First-principles data

crystal, space group, case, functional, remark, result, measured
Mg2VI6, "P-1, no. 2", "Cl_I defect (next to 3 Mg), 1 in every 24 substituted", DFT (LDA), doubtful: it includes the strain energy of another functional's geometry, energy of substitution -0.79 eV, -
LaNi2In, "P63/mmc, no. 194", "Y_La defect, 1 in every 8 substituted", DFT-PBEsol, -, mean density of states in a window of roughly ±0.4 eV centred on EF 0.673 states/eV per atom, -
scheelite-type calcium molybdate, "I41/a, no. 88", "As_O defect, 1 in every 16 substituted", DFT-PBEsol, -, computed highest occupied to lowest unoccupied eigenvalue gap 0.336 eV, -
zirconium triselenide (ZrSe3), "P21/m, no. 11", "Sn_Se defect (site 2 of 3), 1 in every 24 substituted", rVV10, -, energy of substitution 0.36 eV, -
Pd3S2(10-11) surface, "R32, no. 155", 17.5 Å thick film, DFT-HSE06, -, mean density of states in a window of roughly ±0.2 eV centred on EF 0.329 states/eV per atom, -
Ta2WMoSe8, "P1, no. 1", "As_Se defect (site 7 of 8), 1 in every 16 substituted", r²SCAN+rVV10, -, a-axis length 3.387 Å; b-axis lattice constant 5.855 Å; unit cell dimension c 13.37 Å; mean distance between the dopant and its 3 nearest neighbours 2.544 Å; atomic volume change ΔΩ/Ω0 -0.101 %, -
AgCuAu2Sn2, "Immm, no. 71", -, DFT-PBEsol, -, mean density of states in a window of roughly ±0.2 eV centred on EF 0.329 states/eV per atom, -
beta-RbCO2, -, "F_O defect (site 1 of 2), 1 in every 16 substituted", DFT-HSE06, -, a-axis length 6.337 Å; b-axis lattice constant 11.35 Å; unit cell dimension c 3.674 Å; mean distance between the dopant and the closest atom 1.435 Å; atomic volume change ΔΩ/Ω0 -0.103 %, -
Li3Nb2VCo3Al3, "Cc, no. 9", -, CAM-B3LYP, -, volume per atom 12.6 Å³ per atom, -
ZrTiCuAu3, "Imm2, no. 44", -, DFT-r2SCAN, -, formation enthalpy -0.46 eV atom⁻¹, -
MgCu2SiSe3Te(010) surface, "Cm, no. 8", 12.2 Å thick film, DFT-HSE06, -, computed electronic band gap 2.50 eV, -
LaRu2GeSi, I4mm, "(100) surface, 6.3 Å film", DFT-r2SCAN, -, mean density of states in a window of roughly ±0.2 eV centred on EF 0.672 states/eV per atom, -
yttrium disilicide (YSi2), "P6/mmm, no. 191", "Pt_Si defect, 1 in every 16 substituted", DFT-HSE06, -, energy of substitution -4.00 eV, -
Fe7Ni2, -, "(0001)-oriented film, thickness ≈ 7 Å, indexed as {111} in the underlying cubic cell", HISS, -, computed electronic band gap 0.00 eV, -
SnO2, C2/m, -, MACE-MPA-0 (machine-learned potential), -, polycrystalline shear modulus in the Voigt-Reuss-Hill approximation 54.69 GPa; Young's modulus (Voigt–Reuss–Hill average) 143.5 GPa; Poisson's ratio (Voigt–Reuss–Hill average) 0.312; polycrystalline longitudinal sound velocity 5.641 km s⁻¹; S-wave velocity of the polycrystalline material 2.949 km s⁻¹; Debye temperature from elastic constants 414.9 K, "SnO2 (P42/mnm): shear modulus 98 GPa (polycrystal, ultrasonic), Young's modulus 263 GPa (298 K), Poisson's ratio 0.29 (single crystal, Voigt-Reuss-Hill average of ultrasonic elastic constants), transverse speed of sound 3.81 km/s, Debye temperature 570 K; SnO2 (cassiterite, P42/mnm): longitudinal speed of sound 6.95 km/s (mean value for mineral)"
Zr10CrSb4As, "C2, no. 5", "As_Sb⁰ defect, 32-site supercell", DFT-r2SCAN, -, mean density of states in a window of roughly ±0.4 eV centred on EF 0.780 states/eV per atom, -